First-principles data

When CrB-type YGe (space group Cmcm) is calculated with DFT-HSE06, the lowest zone-center optical phonon frequency (negative if imaginary) is 110.6 cm-1.
We ran GFN1-xTB (tight binding) on WSe3 (space group Pm-3m) (+0.8% biaxial strain in the (001) plane) and found that its V/N is 29.8 Å³/atom.
We ran HSE06+D3(BJ) on BiGaSe3 (space group R3m, No. 160) and found that its computed bandgap energy is 0.46 eV.
Experiment gives CsLiSO4 (Pnma) a volume of 16.25 Å³/atom (diffraction). When cesium lithium sulfate (space group F-43m, No. 216) is calculated with r2SCAN+D4, the V/N is 16.8 Å³/atom.
When Ge5S3Se2 (space group R-3m, No. 166) is calculated with PBEsol0, the V/N is 20.0 Å³/atom.
When GeSiO4 (space group I41md) (+1% uniaxial strain along [110]) is calculated with PBE0, the computed bandgap energy is 5.98 eV.
When RuCoPbO6 (space group P312) (at 8 GPa) is calculated with PET-OMat-S (machine-learned potential) (remark: without LO-TO splitting), the top zone-centre optical mode is 645 cm-1.
We ran DFT-r2SCAN on CaNiSiGe2 (space group I4mm) and found that its density of states N(E) averaged over approximately EF ± 0.2 eV is 0.304 states/eV per atom, its Drude ħω_p (rms average over x, y and z) is 5.104 eV, its intraband plasma energy for polarisation parallel to the basal plane is 5.384 eV, its bare c-axis plasma frequency ωp,c is 4.492 eV, its orientationally averaged ρλ figure of merit is 14.62 10⁻¹⁶ Ω m² and its basal-plane ρλ is 13.48 10⁻¹⁶ Ω m².
We ran HSE06+D3 on SbNS2Cl6 (space group Immm) (at 0.5 GPa) and found that its computed bandgap energy is 2.92 eV.
When MnPdO4 (space group P-1, No. 2) is calculated with DFT-r2SCAN, the net magnetization is 0.00 μ_B/atom.
When Au5Pt (space group P4/mmm, No. 123) is calculated with DFT-HSE06, the lowest zone-center optical phonon frequency (negative if imaginary) is 39.30 cm-1.
When Mg2SiGePSb3 (space group P1) is calculated with HSEsol, the V/N is 27.4 Å³/atom.
When SrTl2Sb2 (space group R-3m) is calculated with DFT-PBEsol, the formation enthalpy is -0.31 eV atom⁻¹.
We ran HSEsol on Si5C (space group P-6m2) (-2% uniaxial strain along [1-100]) and found that its density of states N(E) averaged over approximately EF ± 0.4 eV is 0.078 states/eV per atom, its E_strain is 3.809 meV/atom and its uniaxial tensile stress (negative in compression) is -3.437 GPa.
We ran OFR2 on InGa2Al (space group P4/mmm, No. 123) (remark: doubtful) and found that its average electron speed at the Fermi level is 11.28 10⁵ m/s.
When ScInAl2N4 (space group Cm) is calculated with HSE06+BSE, the n at 589 nm including e–h interaction is 2.641.
Experiment gives Ge2N2O (Cmc21) a volume of 13.68 Å³/atom (diffraction). When Ge2N2O (space group Cmc2_1, No. 36) is calculated with r2SCAN0+SOC, the V/N is 13.6 Å³/atom.
When LiLa2AuO2Se2 (space group P-4m2, No. 115) (+0.8% equibiaxial strain in (001)) is calculated with DFT-PBEsol, the lowest zone-center optical phonon frequency (negative if imaginary) is 33.84 cm-1.
When TaAgZn2 (space group P4mm) is calculated with vdW-DF2, the density of states N(E) averaged over approximately EF ± 0.2 eV is 0.348 states/eV per atom and the average electron speed at the Fermi level is 6.373 10⁵ m/s.
We ran rVV10 on YHBr2 (space group P6_3/mmc, No. 194) (+2.4% equibiaxial strain in (0001)) and found that its E_strain is 8.784 meV/atom and its average in-plane stress (tensile positive) is 2.516 GPa.
We ran r2SCAN+rVV10 on AgCuAl2Te4 (space group I-42m, No. 121) and found that its hole eff. mass (directional harmonic avg.) is 0.285 m_e.
Experimentally, LaRhAl4Si2 (P4/mmm) has a Debye temperature of 391 K (calorimetric, T^3 term of the heat capacity below 7 K). We ran DFT-PBEsol on LaRhAl4Si2 (space group P4/mmm, No. 123) and found that its second-order elastic constant C33 is 181.2 GPa, its second-order elastic constant C44 is 68.31 GPa, its ν_VRH is 0.284, its longitudinal sound speed in the polycrystalline material is 6.161 km s⁻¹, its transverse sound velocity vt of the polycrystalline aggregate is 3.385 km s⁻¹ and its ΘD (elastic) is 429.8 K.
When Al2NP (space group Cm, No. 8) is calculated with DFT-HSE06, the computed smallest direct gap is 0.991 eV.
When B3P2N (space group P3m1, No. 156) is calculated with DFT-r2SCAN, the ρ_calc is 3.080 g cm⁻³, the average nearest-neighbor distance is 1.767 Å, the unit-cell parameter a is 3.028 Å, the c-axis lattice parameter is 14.72 Å and the average of the 4 shortest interatomic distances from the N site is 1.753 Å.